Calculated properties

ordered AlSb0.2As0.8 (Immm, No. 71) by GGA-PBEsol -> enthalpy of formation -0.2 eV/atom
ZrTe2 (R-3m) by r2SCAN+D3(BJ) (remark: without LO-TO splitting) -> ω_max(Γ) 224 cm⁻¹
CdI2-type SiS2 (P-3m1), +1% uniaxial strain along [11-20] by rVV10 -> atomic volume 19 Å^3/atom; vs measured: unstrained SiS2 (I-42d): volume 21.34 Å³/atom (diffraction)
Li2TeO3 (P321) by GGA-PBEsol -> frequency of the lowest Γ-point optical mode (negative values denote imaginary frequencies) -225.9 cm⁻¹, average electronic part of the relative permittivity 3.742, directionally averaged long-wavelength refractive index 1.934, optical anisotropy Δn (ne − no) -0.139
ZnZr2N (R-3m, No. 166) by mBEEF -> DOS within ~0.2 eV of EF 0.492 states/eV per atom, avg. Fermi velocity vF 3.711 10⁵ m/s
HfSi2C3 (P3m1, No. 156) by MACE-MPA-0 (machine-learned potential) (remark: without LO-TO splitting) -> ω_max(Γ) 737 cm⁻¹
ordered AlAs0.25P0.75 (P3m1, No. 156) by LDA (remark: without LO-TO splitting) -> ω_max(Γ) 457 cm⁻¹
RhZnScO4 (Imma, No. 74) by MACE-MPA-0 (machine-learned potential) -> atomic volume 12 Å^3/atom
ordered Zn0.75Cd0.25 (R-3m, No. 166), in the Zn3In lattice by HSE -> calculated electronic band gap 0.0 eV
Al2Co (I4/mmm, No. 139) by r²SCAN -> atomic volume 12 Å^3/atom
VClBr3 (Pmn21), at 4 GPa by rVV10 (remark: without LO-TO splitting) -> ω_max(Γ) 460 cm⁻¹
CuInTe2 (I-42d) by GGA-PBEsol -> frequency of the lowest Γ-point optical mode (negative values denote imaginary frequencies) 48.09 cm⁻¹